DFT results

r2SCAN+rVV10, at 300 K with vibrations gives CuScTe₂ (P3m1, no. 156) a r2SCAN volume at 300 K including vibrational effects of 25.88 Å³/atom.
r2SCAN, at 300 K with vibrations gives Mg₄V₂O₉ (P-3c1, no. 165) a r2SCAN volume at 300 K including vibrational effects of 10.05 Å³/atom.
r2SCAN, at 300 K with vibrations predicts that neodymium orthoborate (NdBO₃) (Pnma, no. 62) has a r2SCAN volume at 300 K including vibrational effects of 11.92 Å³/atom. Experiment gives NdBO3 (Pnma) a volume of 11.73 Å³/atom (diffraction).
r2SCAN, at 300 K with vibrations predicts that ZrSn₂O₆ (Cmmm, no. 65) has a r2SCAN volume at 300 K including vibrational effects of 12.45 Å³/atom.
r2SCAN, at 300 K with vibrations gives Zn₃InAlO₆ (R3m, no. 160) a r2SCAN volume at 300 K including vibrational effects of 11.54 Å³/atom.
r2SCAN, at 300 K with vibrations gives LaCuO₂ (P6₃/mmc, no. 194) a r2SCAN volume at 300 K including vibrational effects of 18.20 Å³/atom. Experiment gives LaCuO2 (R-3m) a volume of 18.10 Å³/atom (diffraction).
r2SCAN, at 300 K with vibrations gives HfZrFe4 (F-43m) a r2SCAN volume at 300 K including vibrational effects of 14.82 Å³/atom.
r2SCAN, at 300 K with vibrations predicts that Os₇RhSi₈ (R3, no. 146) has a r2SCAN volume at 300 K including vibrational effects of 13.49 Å³/atom.
r2SCAN, at 300 K with vibrations predicts that EuZnIn (Pnma, no. 62) has a r2SCAN volume at 300 K including vibrational effects of 25.34 Å³/atom.
r2SCAN, at 300 K with vibrations predicts that zircon-type yttrium orthovanadate has a r2SCAN volume at 300 K including vibrational effects of 13.40 Å³/atom. Experiment gives it a volume of 13.28 Å³/atom (diffraction).
r2SCAN, at 300 K with vibrations gives Cu₂MnIn (Fm-3m, no. 225) a r2SCAN volume at 300 K including vibrational effects of 14.95 Å³/atom. Experiment gives it a volume of 15.02 Å³/atom (diffraction).
r2SCAN+rVV10, at 300 K with vibrations predicts that Na3As-type lithium phosphide has a r2SCAN volume at 300 K including vibrational effects of 14.97 Å³/atom. In experiments on it, the volume is 14.63 Å³/atom (167 K, diffraction).